First-principles data

* Nb2Pb15Se3 (space group P-6m2): r²SCAN crystal density 10.27 g/cm^3, decomposition energy ΔE_d (compound minus competing phases) 17 meV per atom, cohesive energy 3.38 eV/atom, electronic DOS g(E_F) 0.46 per eV per atom
* AuCrSe2 (space group P6_3/mmc): HSE06 theoretical E_g (direct) 2.04 eV
* BC2N (space group P3m1): HSE06 theoretical bandgap 5.36 eV; vs expt.: BC2N (phase not stated): band gap = 2.1 eV (indirect, high-resolution EELS)
* TlBi2O4I (space group P4/mmm): optB86b-vdW ΔE_f -1.06 eV/atom
* SrScCl5 (space group C2/c): r²SCAN theoretical bandgap 3.80 eV
* GeSiS4 (space group I222): r2SCAN+rVV10 magnetization M 0.00 Bohr magnetons per atom
* hafnia (HfO2) (space group P-3m1): PBE magnetization M 0.00 Bohr magnetons per atom
* Ni2AuSn2Sb2 (space group R-3m): r²SCAN cell volume per atom 20.2 Å3/atom
* HfClF3 (space group P2_1/c): r2SCAN+rVV10 cell volume per atom 19.4 Å3/atom
* sarcopside-type nickel(II) phosphate (space group P2_1/c): r2SCAN+U (remark: the magnetic order is undecided) highest magnetic moment on any atom 1.72 Bohr magnetons, saturation magnetization 0.17 T, ferromagnetic stabilization energy relative to the lowest competing magnetic order -5 meV per magnetic atom
* Ba2IrPt2B2 (space group C2/m): r²SCAN B_0 125 GPa
* GdRuPb (space group P-62m): r²SCAN crystal density 11.62 g/cm^3, decomposition energy ΔE_d (compound minus competing phases) 125 meV per atom, cohesive energy 4.68 eV/atom, electronic DOS g(E_F) 0.71 per eV per atom
* CeRuZn (space group Pnma): r²SCAN magnetization M 0.00 Bohr magnetons per atom
* ErSF (space group P4/nmm): r²SCAN cell volume per atom 15.7 Å3/atom; vs expt.: volume = 15.94 Å³/atom (diffraction)
* ZnAlCrO4 (space group Imma): r2SCAN+U magnetization M 0.00 Bohr magnetons per atom
* Fe7O9F3 (space group P1): r2SCAN+U crystal density 4.76 g/cm^3, decomposition energy ΔE_d (compound minus competing phases) 42 meV per atom